First-principles data

[HSE] CrMgRbF6 (space group P312), Mn substitutional on Cr (Mn_{Cr}), substitution level 1/6 (remark: doubtful): calculated largest E_g near the Fermi energy = 3.502 eV
[HSE] Zn4Mg4S5Te3 (space group P3m1): calculated largest E_g near the Fermi energy = 1.067 eV, calculated HOMO-LUMO gap = 1.067 eV
[r2SCANh] double perovskite ScCa2SbO6: calculated largest E_g near the Fermi energy = 5.542 eV, calculated HOMO-LUMO gap = 5.542 eV
[LAK] Mg2TeO5 (space group C2/c): calculated largest E_g near the Fermi energy = 3.465 eV, calculated HOMO-LUMO gap = 3.465 eV
[ωB97X] CrRbI3 (space group P-1) (remark: doubtful: the result may have an error that comes from the set-up or the analysis): calculated largest E_g near the Fermi energy = 6.195 eV
[r2SCAN+rVV10] GeBi4Te7 (space group P-3m1): calculated largest E_g near the Fermi energy = 0.781 eV, calculated HOMO-LUMO gap = 0.781 eV; vs experiment: band gap = 0.17 eV (layered, alternating Bi2Te3 quintuple and GeBi2Te4 septuple layers, PbBi4Te7 type, single crystal, 23 K, ARPES)
[HSE06+D3(BJ)] 3R-MoS2 (space group R3m): calculated largest E_g near the Fermi energy = 1.397 eV, calculated HOMO-LUMO gap = 1.397 eV
[HSE] Cd7MgSe6Te2 (space group C2), neutral Cd-on-Te antisite defect (Cd_{Te}), supercell size: 32 atoms: calculated largest E_g near the Fermi energy = 1.231 eV, calculated HOMO-LUMO gap = 1.231 eV